Calculated properties

SevenNet-0 (machine-learned potential) run on tetragonal GeLaO8SiTa in I-4m2 (remark: without LO-TO splitting) finished: top optical phonon = 842 cm⁻¹
AM05 run on InAgO in F-43m finished: calculated band gap = 0.0 eV
PET-OMat-S+D3(BJ) (machine-learned potential) run on trigonal ordered GaTe0.25Se0.75 in P3m1, (0001) in-plane biaxial strain of +0.8% finished: volume = 26 Å³ per atom
PBE run on rhombohedral Cr3FeSi4 in R3 (remark: doubtful) finished: largest spin moment on one atom = 0.856 μB
LDA run on hexagonal ordered W0.5Mo0.5S2 in P-6m2, 1.5 GPa finished: calculated smallest direct gap = 1.571 eV [measured: W0.5Mo0.5S2 (alloy, P63/mmc) at ambient pressure: smallest direct gap = 1.85 eV (photoluminescence)]
PBE0 run on tetragonal lead titanate in I4/mcm, 16 GPa finished: calculated smallest direct gap = 3.450 eV
SevenNet-l3i5 (machine-learned potential) run on rhombohedral CGe4Sn5 in R3m finished: volume = 27 Å³ per atom
MACE-MPA-0 (machine-learned potential) run on rhombohedral CdS2Se2Zn3 in R3m finished: shear modulus (Hill average) = 23.61 GPa, Young's modulus (Hill average) = 62.16 GPa, elastic constant C11 = 93.16 GPa, elastic constant C12 = 39.90 GPa, elastic constant C13 = 33.24 GPa, elastic constant C33 = 109.9 GPa
PBE+U run on CdCl4Ni, nanosheet finished: electron affinity = 4.9 eV
MACE-MPA-0 (machine-learned potential) run on tetragonal GaN2Y in P4/mmm (remark: without LO-TO splitting) finished: top optical phonon = 518 cm⁻¹
HSE06@PBE run on CdHgC2S6 in R-3 finished: calculated smallest direct gap = 1.780 eV
LDA run on trigonal ReSe4Te4W3 in P3m1 finished: density of states within about 0.4 eV of the Fermi level = 0.294 states/eV per atom, largest spin moment on one atom = 0.000 μB
SevenNet-l3i5 (machine-learned potential) run on monoclinic Cd2MgO6Zn3 in Cm, (100) in-plane biaxial strain of -1% finished: volume = 14 Å³ per atom
rev-vdW-DF2 run on orthorhombic Co5CuSn2 in Pmm2 (remark: doubtful: it includes the strain energy of another functional's geometry) finished: energy of formation = 0.1 eV per atom
PBE run on ZrTi7Si8 in Amm2, -0.8% biaxial strain in the (100) plane finished: density of states within about 0.4 eV of the Fermi level = 0.580 states/eV per atom
RPBE run on trigonal ordered Ga0.5Sc0.5N in P3m1, constrained to the GaAlN2 lattice finished: calculated band gap = 3.1 eV
mBJ run on rhombohedral Mg6O12STe in R-3 (remark: doubtful) finished: hole mass (harmonic mean over directions) = 7.274 m_e
PBEsol run on monoclinic ordered CoGe0.5Si0.5 in P21 finished: shortest distance from Ge to its first shell of neighbours = 2.343 Å, longest distance from Ge to its first shell of neighbours = 2.805 Å
PET-OMat-S+D3(BJ) (machine-learned potential) run on monoclinic H4MgO4Zn in C2/m finished: lowest optical phonon at the zone centre (negative if imaginary) = 142.4 cm⁻¹
LDA run on monoclinic Ge2PdPt in P21/m, -3% axial strain in the [010] direction finished: density of states within about 0.2 eV of the Fermi level = 0.257 states/eV per atom
BLYP run on tetragonal PtY2Zn in P4/mmm, (001) in-plane biaxial strain of +1% finished: calculated band gap = 0.0 eV
r²SCAN run on tetragonal BaGa2O6Zr in P4/mmm finished: energy of formation = -2.5 eV per atom
PW91 run on Li2AgCl3 in Immm, +2.4% biaxial strain in the (100) plane finished: mean electron mass = 0.44 electron masses
r²SCAN run on tetragonal KLaO6Ru2 in P4/mmm (remark: doubtful: it includes the strain energy of another functional's geometry) finished: energy of formation = -1.9 eV per atom